| compound | space group | system | theory | remark | result | expt. |
|---|---|---|---|---|---|---|
| lanthanum telluride (LaTe2) | #12 | +0.75% [100] uniaxial strain | GGA-PBEsol | - | calculated direct gap Eg,dir 0.890 eV | - |
| barium strontium calcium selenide (BaSr2CaSe4) | #65 | (010)-plane biaxial strain: -1.5% | DFT-LDA | - | mean atomic volume 28.2 Å3/atom | - |
| Hg2I2O4PSb | #6 | - | vdW-DF2 | - | mean atomic volume 25.0 Å3/atom | - |
| zinc blende GaN | #216 | - | DD-r²SCANH | - | calculated band gap 3.33 eV | band gap 3.23 eV (zincblende, 298 K) |
| intermetallic VPt2Ni2 | #12 | - | PET-OMat-S (machine-learned potential) | - | formation energy -0.34 eV per atom | - |
| Sc2ZnGeO6 | R3 | - | DFT-LDA | - | mean atomic volume 10.4 Å3/atom | - |
| MgS4SeZn4 | #160 | - | r²SCAN | - | conduction-band effective mass 0.20 m0 | - |
| intermetallic Rb2KAu3Bi2 | #166 | pressure: 1 GPa | GGA-PBEsol | - | lowest zone-centre optic mode frequency (negative when imaginary) 27.30 cm-1 | - |
| InGaZnO4 | R3m | - | GW (G0W0@r²SCAN) | - | calculated band gap 3.16 eV | InGaZnO4 (R-3m): band gap 3.5 eV (single crystal) |
| zinc cadmium selenide (ZnCd2Se3) | #156 | -1% [0001] uniaxial strain | DFT-LDA | - | strain-induced change in total energy 0.609 meV/atom; uniaxial normal stress (compression negative) -0.757 GPa | - |
| intermetallic Hf2MoIn | #123 | pressure: 6 GPa | HSE | - | density of states within about 0.2 eV of the Fermi energy 0.377 states/eV per atom; average vF 5.291 10⁵ m/s | - |
| VPd7 | I4/mmm | +2% uniaxial strain along [110], other dimensions held | MEAM (force field) | - | lowest zone-centre optic mode frequency (negative when imaginary) 94.44 cm-1 | - |
| indium gold antimonide (In4AuSb5) | #160 | - | TASK | - | density of states within about 0.2 eV of the Fermi energy 0.365 states/eV per atom | - |
| lanthanum molybdenum nitride (LaMoN3) | #26 | -0.8% [010] uniaxial strain | GGA-PBEsol | - | calculated direct gap Eg,dir 0.961 eV | - |
| CaFe3ZnAl | P2/m | - | r²SCAN+rVV10 | - | mean atomic volume 16.0 Å3/atom | - |
| potassium calcium magnesium phosphide (K2CaMgP2) | #115 | - | r²SCAN | - | calculated direct gap Eg,dir 2.155 eV | - |
| intermetallic TaNb4 | #2 | - | GGA-PBEsol | - | density of states within about 0.4 eV of the Fermi energy 1.392 states/eV per atom; maximum phonon frequency at Γ (simulation cell) 197.6 cm-1 | - |
| Br3Mg3P | #6 | - | vdW-DF2 | - | bulk modulus B 20 GPa | - |
| silver aluminum sulfide (AgAlS2) | #115 | pressure: 1.5 GPa | DFT-LDA | - | lowest zone-centre optic mode frequency (negative when imaginary) 65.49 cm-1; orientationally averaged electronic relative permittivity εr,∞ 6.240; isotropically averaged refractive index n(λ → ∞) 2.498; signed birefringence (nε − nω) 0.133 | AgAlS2 (chalcopyrite, I-42d) at ambient pressure: refractive index 2.3 |
| beryllium cadmium oxide (BeCd2O3) | #44 | - | DFT-LDA | - | calculated direct gap Eg,dir 0.464 eV | - |
| sinoite (N2OSi2) | - | - | r²SCAN0 | - | calculated direct gap Eg,dir 7.643 eV | - |
| intermetallic Sc3TiGa2Co6 | #71 | - | GGA-PBEsol | - | density of states within about 0.4 eV of the Fermi energy 0.573 states/eV per atom; Hill-averaged shear modulus GH 69.87 GPa; polycrystalline Young's modulus (Hill) 183.5 GPa; maximum phonon frequency at Γ (simulation cell) 338.9 cm-1; energy relative to the composition-weighted average of ScTiCo2 and ScGaCo2 in their Fm-3m forms -1.825 meV/atom; Poisson's ratio from the Hill-averaged bulk and shear moduli 0.313 | - |
| calcium nickel fluoride (CaNiF6) | #148 | - | GGA-PBEsol | - | static dielectric constant 6.2 | - |
| Pb4SnSe2Te3 | R3m | - | GGA-PBEsol | - | formation energy -0.42 eV per atom | - |
| beta-cristobalite O2Si | #122 | - | HSE | - | mean atomic volume 15.5 Å3/atom | O2Si (P3121): volume 12.56 Å³/atom (diffraction) |
| BaSrSnO4 | Cmcm | - | GGA-PBEsol | - | lowest zone-centre optic mode frequency (negative when imaginary) -79.72 cm-1; orientationally averaged electronic relative permittivity εr,∞ 4.216; isotropically averaged refractive index n(λ → ∞) 2.053 | - |
| orthorhombic RuTe2 | - | - | GGA-PBEsol | - | calculated direct gap Eg,dir 1.028 eV | - |
| ScZr2N3 | Immm | - | BEEF-vdW | doubtful: it includes the strain energy of another functional's geometry | formation energy -1.79 eV per atom | - |
| AlAs3In3Sb | #25 | - | DFT-LDA | - | Hill-averaged shear modulus GH 28.34 GPa; polycrystalline Young's modulus (Hill) 73.11 GPa; Poisson's ratio from the Hill-averaged bulk and shear moduli 0.290; hardness (Vickers, empirical estimate) 4.280 GPa; speed of sound (longitudinal, polycrystalline) 4.218 km/s; shear sound speed (polycrystalline) 2.295 km/s | - |
| AlAu2InS2Se2 | #5 | - | r²SCANh | - | calculated band gap 2.42 eV | - |
| BaBeHSb | #156 | - | r²SCAN | - | density 5.204 g/cm3; mean distance to the closest neighbouring atom 2.026 angstrom; lattice constant a 4.372 angstrom; unit-cell edge length c 5.188 angstrom; average distance from the Ba site to its 3 nearest neighbors 2.614 angstrom | - |
| intermetallic CaBi2 | #11 | at the lattice parameters of CaSb2 | DFT-LDA | - | lowest zone-centre optic mode frequency (negative when imaginary) 40.29 cm-1 | - |